Simulation summary

DFT-PBEsol gives Sr2ZrTiO6 (space group P4mm) (at 6 GPa) a dilatation ΔV/V of -3.665 %.
DFT-PBE gives lead zirconate (space group Amm2) (biaxially strained by -1% in the (001) plane) a computed Eg of 2.7 eV.
DFT-PBEsol gives wurtzite gallium nitride (space group P63mc) an elastic constant C33 of 383.3 GPa, an elastic constant C44 of 92.19 GPa, a VRH Poisson's ratio of 0.259, a Vickers hardness (empirical model) of 16.34 GPa, a speed of sound (longitudinal, polycrystalline) of 7.374 km s⁻¹ and a S-wave velocity of the polycrystalline material of 4.205 km s⁻¹. As measured, GaN (P63mc) has a C33 of 398 GPa (single crystal, 300 K), a C44 of 105 GPa (298 K), a Poisson's ratio of 0.23 (biaxial strain, survey of literature data, x-ray lattice strain), a Vickers hardness of 12 GPa (295 K), a longitudinal speed of sound of 8 km/s (wurtzite) and a transverse speed of sound of 4.444 km/s (single crystal, average of measured single-crystal elastic constants).
PET-OMat-S (machine-learned potential) predicts that Ni2AgSn (space group Fm-3m) has an arithmetic mean of the Voigt and Reuss shear moduli of 26.83 GPa, a VRH-averaged elastic modulus E of 75.43 GPa, an elastic constant C11 of 139.1 GPa, an elastic constant C12 of 130.4 GPa, an elastic constant C44 of 70.05 GPa and a VRH Poisson's ratio of 0.406.
DFT-PBEsol gives ferberite (FeWO4) (space group P2/c) a computed Eg of 0.0 eV.
DFT-PBEsol predicts that Re3MoO12 (space group P4mm) (at the lattice parameters of W3MoO12) has an average nearest-neighbor distance ⟨dNN⟩ of 1.846 angstrom and an average nearest-neighbor distance at the 5-coordinate Re site of 1.870 angstrom.
PET-OMat-S (machine-learned potential) predicts that Y2TaNbO8 (space group Immm) (at 20 GPa) has an average volume per atom of 12 Å3/atom.
DFT (LDA) predicts that YAgSTe (space group Pmm2) (biaxially strained by -1% in the (001) plane) has a strain energy of 1.578 meV/atom and an average in-plane stress (tensile positive) of -1.061 GPa.
DFT-PBEsol gives BaSnZr2O6 (space group P4/mmm) (at the lattice parameters of PbSnZr2O6) a computed direct gap Eg,dir of 3.103 eV.
rev-vdW-DF2 gives 1T-HfSe2 (space group P-3m1) (-4.5% biaxial strain in the (0001) plane, other dimensions held) a strain energy of 50.01 meV/atom and an average in-plane stress (tensile positive) of -7.412 GPa.
DFT-PBEsol gives Sc4Ga3N7 (space group Cm) a ΔHf of -1.2 eV per atom.
DFT (r2SCAN) gives Pb3Ti2SnO9 (space group Pm) (biaxially strained by +0.75% in the (001) plane) an average volume per atom of 13 Å3/atom.
PET-OMAD-S (machine-learned potential) predicts that Mg3SnSi2N6 (space group P31m) (+1% biaxial strain in the (11-20) plane) has a strain energy of 1.939 meV/atom and an average in-plane stress (tensile positive) of 2.633 GPa.
DFT-PBE gives platinum monogermanide (space group F-43m) (at p = 4 GPa) an electronic DOS g(EF) of 0.408 states/eV per atom and a ⟨vF⟩ of 9.793 10⁵ m/s.
PBE+D3(BJ) predicts that GeSi2O6 (space group C222) (at p = 12 GPa) has an effective mass of electrons of 0.58 m_e.
DFT-PBE predicts that PtCo2Ni (space group P4/mmm) (on the lattice of FeCo2Ni) has a density of states within about 0.2 eV of the Fermi energy of 0.976 states/eV per atom, a ⟨vF⟩ of 3.512 10⁵ m/s, a spin polarization near the Fermi level of -55.59 %, a largest local spin magnetic moment μ_spin of 1.708 μB, a direction-averaged Drude plasma frequency of 6.885 eV and a Drude ħω_p (ab-plane component) of 6.823 eV.
DFT-PBE predicts that PtCoSi2 (space group Pmc21) (uniaxially strained by -1.2% along [100]) has a unit-cell edge length a of 3.354 angstrom, a lattice parameter b of 5.983 angstrom, a c-axis lattice parameter of 5.346 angstrom, a ρ_calc of 9.602 g/cm³, an average nearest-neighbor distance ⟨dNN⟩ of 2.308 angstrom and a shortest Co–neighbor distance in the first coordination shell of 2.274 angstrom.
DFT (r2SCAN) gives CaCu5-type LaCu5 (space group P6/mmm) an average volume per atom of 16 Å3/atom.
revTPSS gives W3Mo (space group P2/m) a computed Eg of 0.0 eV.
hybrid DFT (HSE06) gives Hg3S2Se (space group Cc) (remark: doubtful: it includes the strain energy of another functional's geometry) an E − E(Imm2 ordering) of -0.194 meV/atom.
WC predicts that mercurous iodide (space group F-43m) has a density of states within about 0.2 eV of the Fermi energy of 0.810 states/eV per atom and a ⟨vF⟩ of 3.655 10⁵ m/s.
HSE03 predicts that Ba2TiZrO6 (space group P4/mmm) (at p = 3 GPa) has a computed direct gap Eg,dir of 3.152 eV.
GW (G0W0@PBE) predicts that zinc-blende SiGe (biaxially strained by -1.6% in the (110) plane) has a computed Eg of 0.8 eV. When Si0.5Ge0.5 (alloy, amorphous) is measured, the optical gap is 1.45 eV (film, hydrogenated a-Si,Ge:H, about 50 at.% Ge, glow discharge, Tauc plot).
DFT (LDA) gives silica (space group P1) (biaxially strained by +1% in the (001) plane) an effective mass of electrons of 2.29 m_e. When SiO2 (amorphous) is measured, the electron mass is 0.5 m_e (film, tunnelling effective mass, thermally grown thin oxide, Fowler-Nordheim tunnelling).